DFT results

Crystal & Symmetry & Case & experiment & Theory & Remark & Theoretical band gap [eV] \\
\hline
α-Ga2O3 & R-3c & (0001) surface, 9.0 Å film & bulk Ga2O3 (α, corundum, R-3c): band gap = 5.1 eV & HSE06@PBE & - & 4.6 \\
rhombohedral AgAl (10$\bar{1}$0) & R$\bar{3}$m & film 6.7 angstroms in thickness & - & WC & - & 0.0 \\
Fe2PCl & P4mm & sheet, 1 layer & - & LDA & doubtful & 0.0 \\
monoclinic HfSnS$_2$Se$_2$ & P2/m & atomically thin sheet, 2L & - & HSE06 & doubtful: so small a gap may close between the k-points & 0.1 \\
trigonal BeCdHgSe$_3$ (11$\bar{2}$0) & P3m1 & film 4.1 angstroms in thickness & - & HSE06 & - & 2.9 \\
trigonal TiMo$_3$C$_2$N$_2$ (11$\bar{2}$0) & P$\bar{3}$m1 & film 5.7 angstroms in thickness & - & r2SCAN & - & 0.0 \\
Sc2GaAlSe6 & R3 & - & - & MS2 & - & 0.8 \\
monoclinic NbWSe$_4$ & Cm & atomically thin sheet, 2L & - & LDA & - & 0.0 \\
trigonal CdH$_2$O$_2$ & P$\bar{3}$m1 & atomically thin sheet, 2L & CdH2O2 (P-3m1): band gap = 4.45 eV (nanostructure, 40 nm, optical absorption) & rev-vdW-DF2 & - & 1.9 \\
In2TeSe & Cm & - & - & r2SCAN+D3(BJ) & - & 0.7 \\
B1 PbTe & - & - & band gap = 0.19 eV (rock salt, 4 K, earlier experiment) & PBEsol & - & 0.5 \\
monoclinic WMoSe$_4$ & Cm & atomically thin sheet, 1 layer thick & Mo0.5W0.5Se2 (monolayer, P63/mmc): optical gap = 1.65 eV (monolayer, 12 K, photoluminescence) & PBE0@PBE & - & 2.8 \\